Task: estimate the r²SCAN result for Ni9In5 (space group P-6m2).
Answer: mean atomic volume 14.4 Å^3/atom

Task: estimate the r2SCAN+U result for monoclinic KSr2CoO4 (space group C2/c).
Answer: mean atomic volume 16.3 Å^3/atom

Task: estimate the GGA-PBE result for orthorhombic In2ZrF6 (space group Pnnm).
Answer: mean atomic volume 27.3 Å^3/atom

Q: What does r²SCAN give for rhombohedral HfSnO3 (space group R3m)?
A: The mean atomic volume is 14.4 Å^3/atom.

Task: estimate the r²SCAN result for monoclinic Cs9Ni8O17 (space group C2/m).
Answer: mean atomic volume 22.3 Å^3/atom

Q: What does r2SCAN+rVV10 give for monoclinic LiMo3NS5 (space group Cm)?
A: The mean atomic volume is 16.2 Å^3/atom.

Q: What does GGA-PBE give for orthorhombic Li5OBr3 (space group Pmm2)?
A: The mean atomic volume is 18.1 Å^3/atom.

Task: estimate the r²SCAN result for trigonal Mn2Co2IrSb (space group P-3m1).
Answer: mean atomic volume 13.7 Å^3/atom

Task: estimate the r²SCAN result for cubic Mn2CoPd (space group Fm-3m).
Answer: mean atomic volume 13.5 Å^3/atom

Task: estimate the vdW-DF3-opt2 result for Tl2OCl3 (space group P-3m1).
Answer: mean atomic volume 24.3 Å^3/atom

Task: estimate the GGA-PBE result for tetragonal Cs2FeF6 (space group I4/mmm).
Answer: mean atomic volume 21.1 Å^3/atom

Task: estimate the r²SCAN result for orthorhombic Cs3CuO3 (space group Cmcm).
Answer: mean atomic volume 24.9 Å^3/atom

Task: estimate the r²SCAN result for rhombohedral K3ReO5 (space group R-3).
Answer: mean atomic volume 22.1 Å^3/atom

Task: estimate the HSE result for Li2TiSnO5 (space group P4/nmm).
Answer: mean atomic volume 11.9 Å^3/atom

Task: estimate the r²SCAN result for rhombohedral NaCrSe2 (space group R-3m).
Answer: mean atomic volume 20.7 Å^3/atom
Experiment gives NaCrSe2 (R-3m) a volume of 20.50 Å³/atom (300 K, diffraction).

Task: estimate the GGA-PBE result for monoclinic RbSbS2 (space group C2/c).
Answer: mean atomic volume 34.6 Å^3/atom
Measurements on RbSbS2 (P1) find a volume of 29.52 Å³/atom (diffraction).

Task: estimate the r²SCAN result for rhombohedral MgCrN2 (space group R-3m).
Answer: mean atomic volume 9.2 Å^3/atom

Q: What does r²SCAN give for tetragonal TaNi5IrSi (space group P4/mmm)?
A: The mean atomic volume is 11.8 Å^3/atom.

Task: estimate the r2SCAN+U result for V(P2)(PO4) (space group P4/n).
Answer: mean atomic volume 17.8 Å^3/atom

Task: estimate the r2SCAN+D4 result for HfMo2O8 (space group P-3m1).
Answer: mean atomic volume 16.0 Å^3/atom

Task: estimate the r2SCAN+rVV10 result for NdReB2O8 (space group P-1).
Answer: mean atomic volume 13.6 Å^3/atom

Task: estimate the r²SCAN result for orthorhombic NaLiSc2O4 (space group Pmma).
Answer: mean atomic volume 10.7 Å^3/atom

Task: estimate the GGA-PBE result for cubic TiV2Mo (space group Fm-3m).
Answer: mean atomic volume 14.8 Å^3/atom

Task: estimate the GGA-PBE result for orthorhombic Na5InO4 (space group Pmmn).
Answer: mean atomic volume 15.9 Å^3/atom